Simulation summary

tetragonal CuSb2U (P4/nmm), (1 0 1)-oriented surface, 7.8 Å slab / r2SCAN meta-GGA / surface energy γ: 0.71 J m⁻²
Ir3Mg2Sb, thin (10-10)-oriented layer, around 8 Å in thickness, indices relative to the ordered structure's axes, outermost Mg exchanged for Cd / optB88-vdW / work function: 4.82 eV
hexagonal InNZr2 (P63/mmc), phosphorus on the nitrogen site (PN), 1 of 8 replaced / r2SCAN meta-GGA / density of electronic states g(E) within roughly 0.4 eV on either side of the Fermi level: 0.398 states/eV per atom
triclinic MoNbTa4 (P-1) / r2SCAN meta-GGA / density of electronic states g(E) within roughly 0.4 eV on either side of the Fermi level: 1.000 states/eV per atom
trigonal Al2InN4Sc (P3m1), neutral lithium interstitial (Li(i)), 32-atom host supercell, chemical potentials taken from the elemental phases / SevenNet-0 (machine-learned potential) / E_form: -0.08 eV
cubic In7Zn (Fm-3m), nickel on the zinc site (NiZn), 1 of 4 replaced / r2SCAN meta-GGA (remark: doubtful) / substitution energy: 0.51 eV
HfZrIrCo (F-43m) / SevenNet-l3i5 (machine-learned potential) (remark: not the ground state) / average volume per atom: 17.2 Å3/atom
monoclinic CuLa3O6 (P2/m), (1 1 0)-oriented surface, 9.5 Å slab / DFT-LDA / ionization potential: 5.41 eV
tetragonal Cl5FTl2V (I4mm) / HSE06 hybrid DFT / net spin moment: 0.11 μB/atom
trigonal Ba2O9SrV3 (P-3m1) / r2SCAN meta-GGA / density of electronic states g(E) within roughly 0.4 eV on either side of the Fermi level: 0.349 states/eV per atom / spin polarization P close to the Fermi level: 90.91 % / maximum local spin moment: 0.927 Bohr magnetons
orthorhombic ordered Ga0.125Al0.875N (Amm2), neutral gallium vacancy defect (VGa), calculated in a cell of 64 atoms / r2SCAN meta-GGA / calculated widest band gap in the vicinity of the Fermi level: 3.775 eV / calculated HOMO-LUMO energy gap ΔEHL: 0.000 eV
orthorhombic ordered Sn0.5Ge0.2Si0.3 (Imm2) / HSE06 hybrid DFT / density of electronic states g(E) within roughly 0.4 eV on either side of the Fermi level: 0.053 states/eV per atom
monoclinic Li2O3Pt (C2/m) / r2SCAN+rVV10 / formation enthalpy: -1.53 eV per atom
orthorhombic Ag2RaSe4Sn (I222), neutral antisite selenium on the silver sublattice (SeAg), calculated in a cell of 32 atoms / HSE06 hybrid DFT / calculated widest band gap in the vicinity of the Fermi level: 1.139 eV / calculated HOMO-LUMO energy gap ΔEHL: 0.000 eV
fcc Co / DFT-LDA / average volume per atom: 10.0 Å3/atom; vs measured: volume 11.13 Å³/atom (diffraction)
rhombohedral Ni2Sn3 (R-3c), (0001)-oriented surface, 10.9 Å slab / HSEsol / work function: 4.07 eV